DFT results

Calculations on In$_{2}$TeSe [R3m] with PBE+D3 yield a polycrystalline shear modulus in the Voigt-Reuss-Hill approximation of 12.82 GPa, a VRH-averaged elastic modulus E of 32.55 GPa, a C$_{11}$ of 55.61 GPa, a C$_{12}$ of 17.34 GPa, a C$_{13}$ of 12.35 GPa and a C$_{33}$ of 28.71 GPa.
With DFT-LDA, we obtain for AlPO$_{4}$ [I-4] (-0.75% isotropic strain within the (001) plane) a total energy per atom referenced to zero strain of 0.141 meV atom⁻¹ and an average in-plane normal stress (+ tensile, − compressive) of -0.205 GPa.
With r2SCAN meta-GGA, we obtain for fluorite-type PtSn2 [Fm-3m] a bulk modulus B of 107 GPa.
With MACE-MPA-0 (machine-learned potential), we obtain for MnFe$_{2}$Co [Pmmm] (uniaxially strained by -2.25% along [100], zero transverse strain) a total energy per atom referenced to zero strain of 4.191 meV atom⁻¹ and a uniaxial stress σ (positive in tension) of -5.193 GPa.
With r2SCAN meta-GGA, we obtain for FeCo$_{3}$S$_{8}$ [R-3] a magnetization M of 0.2 Bohr magnetons per atom.
Calculations on rutile NiF2 [P42/mnm] with PBE+U yield a maximum local spin moment of 1.840 μB. Measurements on NiF2 (P42/mnm) find an ordered moment of 2 μB (tetragonal, for Ni, 23 K).
With B3PW91, we obtain for AlSb [F-43m] a calculated minimum direct band gap of 2.912 eV. Measurements on AlSb (F-43m) find a smallest direct gap of 2.2 eV (Gamma-point gap).
With r2SCAN meta-GGA, we obtain for alpha-TiO (-1% isotropic strain within the (001) plane) a lattice parameter a of 9.226 Å, a unit-cell edge length b of 4.095 Å, a c of 5.881 Å, a crystal density of 4.998 g/cc, a ⟨d$_{NN}$⟩ of 2.034 Å and a smallest first-neighbour distance of oxygen of 1.991 Å. As measured, TiO (C2/m) has a = 9.34 Å (diffraction, on the paper's own axes). As measured, unstrained TiO (α, monoclinic, C2/m) has a density of 4.93 g/cm³ (theoretical density).
Calculations on La$_{3}$Ag$_{3}$Si$_{2}$Ge [P-6] (-0.5% isotropic strain within the (0001) plane) with DFT (PBE) (remark: doubtful) yield an average DOS within approximately ±0.2 eV of the Fermi level of 0.172 states/eV per atom.
With DFT (PBE), we obtain for TiPb$_{2}$TaO$_{6}$ [P4/mmm] (under an applied pressure of 12 GPa) an average DOS within approximately ±0.2 eV of the Fermi level of 0.278 states/eV per atom, a spin polarization near the Fermi level of 4.73 % and a maximum local spin moment of 0.099 μB.
Calculations on wurtzite ZnTe [P6$_{3}$mc] with GW (G0W0 from PBE) yield a calculated minimum direct band gap of 2.301 eV. Experimentally, ZnTe (P63mc) has a band gap of 2.3 eV (nanostructure, micro-photoluminescence of single nanowires at room temperature).
With DFT (PBE), we obtain for Co$_{3}$Ni$_{2}$Cu [P-3m1] a lattice parameter a of 2.494 Å, a c of 12.28 Å, a crystal density of 8.979 g/cc and a ⟨d$_{NN}$⟩ of 2.484 Å.
With rVV10, we obtain for rhombohedral GeSb$_{2}$Te$_{4}$ (remark: doubtful) an average DOS within approximately ±0.2 eV of the Fermi level of 0.270 states/eV per atom.
Calculations on Hf$_{3}$ZrN$_{4}$ [Imm2] with DFT-LDA yield an average DOS within approximately ±0.2 eV of the Fermi level of 0.237 states/eV per atom.
Calculations on Ti$_{2}$ZrSnO$_{8}$ [I-4] (+2.4% uniaxial strain parallel to [001]) with DFT (PBEsol) yield a directionally averaged hole effective mass (harmonic mean) of 2.956 mₑ, a total energy per atom referenced to zero strain of 3.487 meV atom⁻¹ and a uniaxial stress σ (positive in tension) of 4.564 GPa.
With MACE-MPA-0+D3(BJ) (machine-learned potential), we obtain for K$_{2}$ClBr [R-3m] (-2% isotropic strain within the (0001) plane) a mean atomic volume of 32 Å3/atom.
Calculations on a sheet of WMoS4 (-0.75% biaxial strain in its plane) with RPBE yield an E$_{vac}$ − E$_{VBM}$ of 5.6 eV.
With PW91, we obtain for IrMoO$_{4}$ [Cmmm] (remark: not the ground state) a density of states at the Fermi level of 0.378 states/eV per atom, a spin polarization near the Fermi level of 22.84 % and a maximum local spin moment of 0.783 μB.
With DFT-LDA, we obtain for NaBiO$_{3}$ [R3c] an E$_{form}$ of -1.4 eV per atom.
With DFT (PBEsol), we obtain for YIn$_{3}$O$_{6}$ [R3] a mean atomic volume of 13 Å3/atom.
Calculations on a sheet of Na2H6SnS6 with HSE06@PBE yield a calculated minimum direct band gap of 3.838 eV.
With WC, we obtain for tausonite (SrTiO$_{3}$) ((001) biaxial strain, ε$_{∥}$ = -4.5%, ε$_{⊥}$ = 0) a calculated minimum direct band gap of 2.228 eV. Experimentally, unstrained SrTiO3 (perovskite, Pm-3m) has a smallest direct gap of 3.75 eV (ellipsometry).
With r2SCAN meta-GGA, we obtain for C$_{2}$Ge$_{3}$Si$_{7}$ [Cm] a mean atomic volume of 18 Å3/atom.
Calculations on Sn$_{2}$CSi [Pmm2] with DFT (PBE) yield an average DOS within approximately ±0.2 eV of the Fermi level of 0.464 states/eV per atom and an average electron speed at the Fermi level of 6.013 10⁵ m/s.